| crystal | space group | case | expt. | functional | remark | highest-frequency Γ mode without LO–TO splitting [cm⁻¹] |
|---|---|---|---|---|---|---|
| MoW3 | Fm-3m | - | - | MACE-MPA-0 (machine-learned potential) | without LO-TO splitting | 217 |
| Ni<sub>7</sub>Fe | C2/m, no. 12 | - | - | EAM (force field) | without LO-TO splitting | 318 |
| GeSi<sub>4</sub>C | Imm2, no. 44 | - | - | PET-OMat-S (machine-learned potential) | without LO-TO splitting | 573 |
| hexagonal-diamond Ge | P63/mmc | - | highest zone-centre phonon 299 cm⁻¹ (4-layer polytype, powder, Raman) | optB86b-vdW | doubtful: the k-mesh, or the interpolation on it, may be too coarse; without LO-TO splitting | 278 |
| CrSe<sub>2</sub> (chromium diselenide) | P-3m1, no. 164 | - | - | rVV10 | without LO-TO splitting | 245 |
| In4GaAlN6 | Cm | - | - | PET-OMAD-S (machine-learned potential) | without LO-TO splitting | 648 |
| rutile germanium dioxide | P4<sub>2</sub>/mnm, no. 136 | -1.6% [100] uniaxial strain | unstrained GeO2 (rutile, P42/mnm): highest zone-centre phonon 870 cm⁻¹ (B2g Raman) | rigid-ion Morse (force field) | without LO-TO splitting | 986 |
| CdAs<sub>2</sub> (cadmium diarsenide) | I4<sub>1</sub>22, no. 98 | +3% (001) biaxial strain, out-of-plane dimension fixed | - | CHGNet 0.3.0 (machine-learned potential) | without LO-TO splitting | 205 |
| Al<sub>2</sub>PdCd | Fm-3m, no. 225 | - | - | PBE | without LO-TO splitting | 193 |
| CuInSe2 | P-4m2 | - | CuInSe2 (I-42d): highest zone-centre phonon 212 cm⁻¹ (unpolarised far-infrared reflectivity) | PBEsol | without LO-TO splitting | 207 |
| zinc-blende GaSb | F-43m | +3% uniaxial strain along [110] | GaSb (F-43m): highest zone-centre phonon 226 cm⁻¹ (by Raman scattering, on a bulk sample) | MACE-MPA-0 (machine-learned potential) | without LO-TO splitting | 198 |
| Al<sub>2</sub>InSb<sub>3</sub> | P3m1, no. 156 | +1% [1-100] uniaxial strain | - | PET-OMAD-S (machine-learned potential) | without LO-TO splitting | 315 |